Task: estimate the r2SCAN+D3(BJ)-ATM result for LaPt$_3$B [P4mm, #99].
Answer: volume per atom 16.6 A^3/atom

Measurements on unstrained SnO2 (P42/mnm) find a volume of 11.91 Å³/atom (diffraction).
Q: What does optPBE-vdW give for SnO2 [Pbca] (+0.5% biaxial strain in the (001) plane)?
A: The volume per atom is 11.6 A^3/atom.

Q: What does HISS give for Cs$_2$MnF$_5$ [P4/mmm, #123]?
A: The volume per atom is 22.0 A^3/atom.

Q: What does r²SCAN give for Ba$_2$OS [R$\bar{3}$m, #166]?
A: The volume per atom is 26.6 A^3/atom.